First-principles data

formula; space group; system; functional; remark; result; measured
CNNbTi; P3m1; lattice fixed to that of NbWCN; r²SCAN; doubtful; "basal-plane resistivity due to electron-phonon scattering at 300 K 76.15 μΩ·cm; c-axis resistivity due to electron-phonon scattering at 300 K 168.9 μΩ·cm; λep 0.976; electron mean free path at 300 K 1.450 nm"; -
Ag2B2CY; I4/mmm; -; r²SCAN; -; cell volume per atom 13.7 A^3/atom; -
magnesium zinc oxide MgZnO2; P-6m2; (0001)-plane biaxial strain: +2%; PET-MAD-S 1.6 (machine-learned potential); -; "energy difference ΔE with respect to the unstrained lattice 6.434 meV/atom; half-trace of the in-plane stress tensor (compression negative) 4.367 GPa"; -
cadmium monosulfide (CdS); P63mc; lattice fixed to that of CdSe; HSE06@PBE; -; theoretical lowest direct band-gap energy E_dir 1.765 eV; unstrained CdS (P63mc): band gap = 2.42 eV
antifluorite dilithium sulfide; -; -; PBE; -; theoretical lowest direct band-gap energy E_dir 4.380 eV; -
AgCd intermetallic; Pm-3m; -1.2% axial strain in the [111] direction; r²SCAN; -; theoretical bandgap energy 0.00 eV; unstrained AgCd (Pm-3m): band gap = 0 eV (metallic, no gap)
TiTa3 intermetallic; Cmmm; lattice fixed to that of TiMo3; PBE; -; theoretical bandgap energy 0.00 eV; -
RbO3Br; R3m; +1% biaxial strain in the (0001) plane; GW (G₀W₀@PBE); -; theoretical lowest direct band-gap energy E_dir 6.445 eV; -
lithium fluoride (LiF); -; +1% axial strain in the [001] direction; r²SCAN; -; average electron effective mass 0.88 m_0; -
rock-salt CaSe; Fm-3m; -1% biaxial strain in the (001) plane; r²SCAN+rVV10; -; "energy difference ΔE with respect to the unstrained lattice 2.405 meV/atom; half-trace of the in-plane stress tensor (compression negative) -1.454 GPa"; -
gallium mononitride (GaN); -; P = 12 GPa; MACE-MPA-0 (machine-learned potential); -; cell volume per atom 10.9 A^3/atom; GaN (P63mc) at ambient pressure: volume = 11.52 Å³/atom (diffraction)
rhombohedral potassium metaniobate; R3m; -; PBEsol; -; "density 4.663 g/cc; average distance from each atom to its closest neighbor 2.072 Å; a 5.655 Å; c-axis lattice parameter 6.944 Å; ⟨d⟩ from the K site to its 6 NNs 2.791 Å"; KNbO3 (orthorhombic, Amm2): density = 4.617 g/cm³
scandium aluminum nitride ScAlN2; P3m1; (0001) plane strained biaxially by +2.4%, remaining dimensions unchanged; LDA; -; "energy difference ΔE with respect to the unstrained lattice 16.78 meV/atom; half-trace of the in-plane stress tensor (compression negative) 9.245 GPa"; -
rhombohedral elemental antimony; -; -; PBEsol; doubtful; "polarization-averaged intraband plasma energy 2.457 eV; ħω_p,ab 2.656 eV; mean ρ0 × λ over crystal directions 73.12 10⁻¹⁶ Ω m²; resistivity–mean free path product in the basal plane 65.58 10⁻¹⁶ Ω m²"; -
indium aluminum nitride InAl2N3; P3m1; -; PBEsol on HSE06 bands + spin-orbit coupling; -; "isotropically averaged electron mobility μe at 300 K 788.0 cm² V⁻¹ s⁻¹; basal-plane electron mobility at 300 K 718.3 cm² V⁻¹ s⁻¹; μn (∥ c, T = 300 K) 927.6 cm² V⁻¹ s⁻¹; μn (∥ strain plane, avg., 300 K) 718.3 cm² V⁻¹ s⁻¹; cross-plane electron mobility (normal to the strained plane, 300 K) 927.6 cm² V⁻¹ s⁻¹; one-third of the trace of the hole mobility tensor at 300 K 26.28 cm² V⁻¹ s⁻¹"; -
RuRh; P-3m1; -; r²SCAN; -; E_form -0.01 eV atom⁻¹; -